Calculations on orthorhombic Ge3Si3C2 in No. 25 (external pressure of 6 GPa) with r2SCAN yield a mean atomic volume of 15.1 Å3/atom. When unstrained Ga2SeTe2 (defect zincblende with ordered vacancy planes, F-43m) is measured, the band gap is 1.22 eV (optical transmission and reflectance). With GW (G0W0 from r2SCAN), we obtain for Ga2SeTe2 in Cc (-0.5% biaxial strain in the (010) plane) a theoretical VBM–CBM gap of 2.19 eV.